tetragonal HoCoCd2Ga3 (space group #115) / MACE-MPA-0 (machine-learned potential) / atomic volume 19.5 A^3/atom
NiCuAl3 (space group P3m1) / EAM (force field) / atomic volume 15.9 A^3/atom
monoclinic Al2GaP3 (space group #9) / PBEsol / atomic volume 20.4 A^3/atom
trigonal PbIrPAs (space group #156), ε_biax = +1% in the (0001) plane / r2SCAN / atomic volume 25.4 A^3/atom
trigonal MgZn2O3 (space group #156), P3m1 site ordering, fraction of unlike pairs = 17% / r2SCAN / atomic volume 11.8 A^3/atom
body-centered cubic As, under 0.5 GPa pressure / SCAN / atomic volume 18.0 A^3/atom [measured: As (R-3m) at ambient pressure: volume = 21.33 Å³/atom (78 K, diffraction)]
cubic antiperovskite Li3OCl / PBEsol / atomic volume 11.6 A^3/atom
trigonal WMoS2Te2 (space group #156), ε_biax = +1.5% in the (0001) plane / PET-OMat-S+D3(BJ) (machine-learned potential) / atomic volume 20.9 A^3/atom
monoclinic GeSiN2O (space group #4) / MACE-MPA-0 (machine-learned potential) / atomic volume 13.2 A^3/atom
rhombohedral Hg2SSe (space group #166) / PET-OMat-S (machine-learned potential) / atomic volume 23.1 A^3/atom
trigonal CdZnSe2 (space group #156) / AM05 / atomic volume 25.9 A^3/atom
ZnGeNAs (space group P3m1) / PBEsol / atomic volume 16.8 A^3/atom